When molybdenum tin selenide (MoSn2Se6) (C2/m) is calculated with HSE06, the highest spin magnetic moment among all atomic sites is 1.661 Bohr magnetons.

We ran PBE+U on lithium manganese cobalt oxide (LiMn3Co4O12) (Im-3) and found that its highest spin magnetic moment among all atomic sites is 3.920 Bohr magnetons.

We ran PBEsol on magnesium vanadium oxide (MgV2O4) (I41/amd) (+0.5% equibiaxial strain in (001)) (remark: doubtful: differences from other cells or methods may come from unequal k-meshes, smearings or other settings) and found that its highest spin magnetic moment among all atomic sites is 1.264 Bohr magnetons. Measurements on unstrained MgV2O4 (I41/amd) find an ordered moment of 0.7 μB (for V, neutron diffraction).

When gold indium chromium sulfide (AuInCr4S8) (F-43m) (FM ordering) is calculated with r2SCAN, the highest spin magnetic moment among all atomic sites is 2.720 Bohr magnetons.